| compound | symmetry | system | theory | remark | magnetic moment [Bohr magnetons per atom] | observed |
|---|---|---|---|---|---|---|
| Co₄CuAg | P4/mmm, No. 123 | - | WC | - | 1.06 | - |
| SmPd₃B | Pm3̄m, No. 221 | - | r²SCAN | - | 1.13 | - |
| CoNi₃ | I4/mmm, No. 139 | on the lattice of PtNi3 | optB88-vdW | - | 0.91 | unstrained CoNi3 (Fm-3m): saturation moment per atom = 0.9 μB (extrapolated to 0 K and infinite field, magnetic induction) |
| CoPt₂Ni₉ | P3̄m1, No. 164 | +1% biaxial strain in the (0001) plane | HSE06 | - | 0.91 | - |
| Fe₅Co₆Ga | Cmmm, No. 65 | - | vdW-DF-cx | - | 1.91 | - |
| IrCo₈ | I4/mmm, No. 139 | - | LDA | - | 1.31 | - |
| MgErCu2 | Fm-3m | - | PBEsol+U+SOC | not the ground state | 0.78 | - |
| TaCo2Ni | I-4m2 | - | r²SCAN | - | 0.52 | - |
| Fe2AgS4 | Fd-3m | - | r²SCAN | not the ground state | 0.43 | - |
| Fe3Cu | P63/mmc | - | HSE06 | - | 2.12 | - |
| ZrFe₂In | P4/mmm, No. 123 | - | PBEsol | - | 0.24 | - |
| CsUZrTe₅ | Pmma, No. 51 | +1.5% shear strain between [001] and [010] | PBEsol+SOC | doubtful | 0.17 | - |
| Co3Mo2Al | P4/mmm | on the lattice of Ti3Mo2Al | rSCAN | - | 0.99 | - |
| lithium chromium oxide | C2/m, No. 12 | -0.75% biaxial strain in the (001) plane | PBEsol | - | 0.00 | - |
| nickel titanate | R32, No. 155 | - | PBEsol | not the ground state | 0.40 | NiTiO3 (R-3): saturation moment per atom = 0.446 μB (in a saturating field, 1.5 K, pulsed-field magnetisation) |
| Cu₂NiSnO₄ | P2/m, No. 10 | spins up-up-down-down | HSE06 | - | 0.00 | - |
| FePtGa₂ | P4/mmm, No. 123 | - | v2-sregTM | - | 0.44 | - |
| Mg₂CrTaN₄ | P2/m, No. 10 | +1.5% uniaxial strain along [100] | TASK | - | 0.00 | - |
| MnPtPdZn | F-43m | at 4 GPa | LDA | - | 1.01 | - |
| Fe₂Pt | Fd3̄m, No. 227 | spins up-up-down-down | r²SCAN | - | 0.00 | - |
| FePd₂Ni | P2/m, No. 10 | at 12 GPa | MN15-L | - | 1.14 | - |
| Cs₂MnF₂Cl₄ | I4/mmm, No. 139 | - | WC | - | 0.33 | - |
| YCr₂Ge₂ | I4/mmm, No. 139 | - | r²SCAN | - | 0.00 | - |
| Zr₂VTe₄ | P1̄, No. 2 | - | PBEsol | - | 0.00 | - |